Heusler VCo2Al: calculated and measured properties

Lattice constant a
- calculated, DFT-PBEsol: 5.685 Å
- calculated, DFT-r2SCAN: 5.72 Å
- lab: 5.77 Å
- lab: 5.772 Å (L2_1)

Net moment
- calculated, AM05: 0.499 μB/atom
- calculated, DFT-PBEsol: 0.497 μB/atom
- calculated, WC: 0.498 μB/atom
- calculated, SCAN+rVV10: 0.5 μB/atom
- calculated, DFT-PBE: 0.497 μB/atom
- calculated, DFT-r2SCAN: 0.5 μB/atom
- calculated, r2SCAN+rVV10: 0.5 μB/atom
- calculated, BLYP: 0.498 μB/atom
- calculated, DFT (LDA): 0.422 μB/atom
- calculated, LDA (VWN): 0.456 μB/atom
- lab: 0.4875 μB (saturation moment per atom)
- lab: 0.46 μB (saturation moment per atom, L2_1)
- lab: 0.487 μB (saturation moment per atom, Heusler)